{"formula": "W₂MoS₆", "case": "freestanding sheet, strained -1% along both in-plane axes", "xc": "PET-OMat-S+D3(BJ) (machine-learned potential)", "strain energy per atom [meV atom⁻¹]": 3.018, "avg. in-plane σ2D (tension > 0) [N/m]": -1.711}
{"formula": "ordered ScTa₀.₅Nb₀.₅O₄", "sg": "I-4", "xc": "MACE-MPA-0+D3(BJ) (machine-learned potential)", "stiffness matrix element C11 [GPa]": 180.4, "stiffness matrix element C12 [GPa]": 291.5, "stiffness matrix element C13 [GPa]": 56.64, "stiffness matrix element C33 [GPa]": 216.6, "stiffness matrix element C44 [GPa]": -16.83}
{"formula": "W3O5Se4", "sg": "Amm2", "xc": "RPBE", "theoretical band gap Eg [eV]": 0.00}
{"formula": "LiOH", "sg": "P4/nmm", "case": "+1% biaxial strain in the (001) plane", "measured": "unstrained LiOH (P4/nmm): highest zone-centre phonon = 3678 cm⁻¹ (powder, infrared absorption)", "xc": "PBE+D3(BJ)", "remark": "without LO-TO splitting", "highest optical phonon frequency at Γ [cm⁻¹]": 3777}
{"formula": "NiAs-type TiAs", "sg": "P6₃/mmc", "measured": "a = 3.64, c = 6.15 Å (β, NiAs type)", "xc": "DFT-PBEsol", "a-axis length [Å]": 3.612, "cell length c [Å]": 6.067, "ρ_calc [g/cm³]": 5.950, "mean NN distance [Å]": 2.578, "shortest As nearest-neighbour distance [Å]": 2.578, "distance from As to its farthest first-shell neighbor [Å]": 2.578}
{"formula": "BaSnO₂Te", "sg": "P4/mmm", "xc": "MACE-MPA-0 (machine-learned potential)", "volume [Å³/atom]": 23.7}
{"formula": "SiGe", "sg": "P63/mmc", "xc": "PET-OMat-S (machine-learned potential)", "remark": "doubtful: it relaxed to a cell whose proportions differ from the given one's by over 8%", "energy difference ΔE with respect to the Pm phase [meV atom⁻¹]": 370.4}
{"formula": "ordered In₀.₈Al₀.₂P₀.₂Sb₀.₈", "sg": "P4mm", "case": "pressurized to 4 GPa", "xc": "DFT-PBEsol", "electronic density of states near the Fermi level (within about 0.2 eV) [states/eV per atom]": 0.509}
{"formula": "Ti₃CrN₄", "sg": "C2/m", "xc": "DFT-PBEsol", "enthalpy of formation [eV/atom]": -1.58}
{"formula": "Bi", "sg": "C2/m", "measured": "Bi (R-3m): volume = 35.39 Å³/atom (diffraction)", "xc": "SevenNet-l3i5 (machine-learned potential)", "volume [Å³/atom]": 34.1}
{"formula": "YSc₂InN₄", "sg": "I4/mmm", "xc": "PET-MAD-S 1.6 (machine-learned potential)", "compression modulus [GPa]": 182}
{"formula": "Co3Ag", "sg": "Pmmm", "case": "+1.5% biaxial strain in the (001) plane", "xc": "DFT-PBEsol", "net spin moment [Bohr magnetons per atom]": 1.26}
{"formula": "CdO", "sg": "Cmcm", "case": "cell parameters taken from HgO", "xc": "PBE+D3(BJ)", "remark": "doubtful", "mean NN distance [Å]": 2.153, "mean bond length between the Cd site and its 2 nearest neighbours [Å]": 2.161}
{"formula": "Li₂ZrWO₆", "sg": "R3", "case": "-1% biaxial strain parallel to (0001)", "xc": "vdW-DF-cx", "hole effective mass (harmonic mean over directions) [m₀]": 2.101}
{"formula": "InGa₂As₃", "sg": "C222₁", "xc": "DFT-PBE", "remark": "doubtful: it includes the strain energy of another functional's geometry", "enthalpy of formation [eV/atom]": -0.29}
{"formula": "Li₂O", "sg": "Pn-3m", "xc": "DFT-PBEsol", "remark": "doubtful: the cell is unstable against strain in DFT", "stiffness matrix element C11 [GPa]": 47.61, "stiffness matrix element C12 [GPa]": 56.29, "stiffness matrix element C44 [GPa]": 31.86}